Calculated properties

Al1 O8 Sr4 Ta1 (C2/m), N substituting for O (NO) (next to 1 Ta), 12.5% N doping
functional: DFT-PBE
remark: doubtful
highest spin moment of any atom: 0.558 μB

Bi2 Mn1 Te4 (R-3m)
functional: vdW-DF
highest spin moment of any atom: 4.317 μB
measured: ordered moment 4.04 μB (for Mn, 10 K, neutron powder diffraction)

Sr2TiVO6 (P4/mmm)
functional: revTPSS
remark: doubtful: the smearing may have much effect on the result
highest spin moment of any atom: 0.861 μB

Ba1 Mn2 O6 Sr1 (P-6m2)
functional: DFT-HSE06
remark: not the ground state
highest spin moment of any atom: 2.920 μB

MnSeO3 (Pnma), (100) surface, 6.0 Å film
functional: DFT-PBEsol
remark: not the ground state
highest spin moment of any atom: 3.936 μB

olivine LiFeAsO4 (Pnma)
functional: DFT-PBE
remark: not the ground state
highest spin moment of any atom: 3.340 μB

Co1 Fe1 Si2 (1 0 0) surface (P2_1), t_film = 4.4 Å
functional: DFT-PBEsol
highest spin moment of any atom: 1.738 μB

Co5O8 (F-43m)
functional: DFT-PBEsol
highest spin moment of any atom: 2.524 μB

Cu2 F5 Li1 (0 0 1) surface (Cmcm), t_film = 4.9 Å
functional: DFT-PBEsol
highest spin moment of any atom: 0.662 μB

EuSe (europium selenide) (Fm-3m)
functional: DFT-PBE
highest spin moment of any atom: 7.026 μB
measured: ordered moment 6.96 μB (NaCl type, for Eu, extrapolated to 0 K)

O4 Ta1 V1 (1 0 0) surface (Cmmm), t_film = 6.6 Å
functional: DFT-PBEsol
remark: doubtful: differences from other cells or methods may come from unequal k-meshes, smearings or other settings
highest spin moment of any atom: 1.086 μB

Ge2 N4 Si1 (Cc), neutral Ge vacancy (VGe) (site 2 of 2), supercell size: 28 atoms
functional: DFT-PBE
remark: doubtful
highest spin moment of any atom: 0.504 μB